Calculated properties

At the B3LYP level, wurtzite BN shows a calculated Eg (direct) of 10.39 eV. When BN (hexagonal (h-BN), P63/mmc) is measured, the smallest direct gap is 6.4 eV (film, 300 K, photocurrent spectroscopy).

At the DFT-PBE level, LuVSi2 [Cmmm, No. 65] shows a magnetic moment per atom of 0.1 μB/atom.

At the PET-OMat-S (machine-learned potential) level, Co2RuPd2Si5 [P4mm, No. 99] shows a mean atomic volume of 13 A^3/atom.

According to WC, Ti2CrC2N [I4mm, No. 107] has a calculated energy gap of 0.0 eV.

According to SevenNet-0 (machine-learned potential), Ba2TiPbO6 [P4/mmm, No. 123] has an elastic constant C44 of 73.48 GPa.

According to DFT-PBE, Na2SnMoO6 [R-3, No. 148] has a bulk modulus of 127 GPa.

According to DFT-PBE, VTi3Si4 [Pmmm, No. 47] (biaxially strained by +1% in the (001) plane) has a D(E) averaged from about 0.2 eV below to about 0.2 eV above EF of 0.645 states/eV per atom.

According to MACE-MPA-0 (machine-learned potential), Sr3Mn2O5Br2 [I4/mmm, No. 139] (remark: doubtful: it relaxed to a cell whose proportions differ from the given one's by over 8%) has a bulk modulus of 30 GPa.

According to DFT-PBEsol, a nanosheet of Sb2Te3 has an ionisation energy of 5.0 eV.

At the DFT-PBEsol level, a sheet of PtS2 shows a calculated energy gap of 1.7 eV.

At the DFT-PBEsol level, Sc3GaAl2N6 [Cm] (on the lattice of Sc3InAl2N6) shows a me* of 0.26 m0.

At the PBE+D3(BJ) level, Sn3S2Se4 [R3] (at 1.5 GPa) shows a unit-cell edge length a of 6.514 angstrom, a lattice parameter c of 17.29 angstrom, a crystallographic density Dx of 5.772 g/cm³, a mean nearest-neighbour (NN) spacing of 2.644 angstrom, a shortest center-to-vertex distance in the S coordination polyhedron of 2.601 angstrom and a distance from sulfur to the furthest atom in its first coordination sphere of 2.605 angstrom.

According to DFT-PBE, Hf2Ge [I4/mcm, No. 140] has a D(E) averaged from about 0.2 eV below to about 0.2 eV above EF of 0.380 states/eV per atom.

At the DFT (LDA) level, Pb2Si4CGe5 [P3m1, No. 156] shows a D(E) averaged from about 0.4 eV below to about 0.4 eV above EF of 0.337 states/eV per atom.

According to DFT (LDA), Ta3Au [Pm-3n] (on the lattice of V3Au) has a D(E) averaged from about 0.2 eV below to about 0.2 eV above EF of 0.929 states/eV per atom.

At the DFT (LDA) level, NbRe3S4Se4 [P3m1] (remark: doubtful: it includes the strain energy of another functional's geometry) shows a formation energy of -0.5 eV/atom.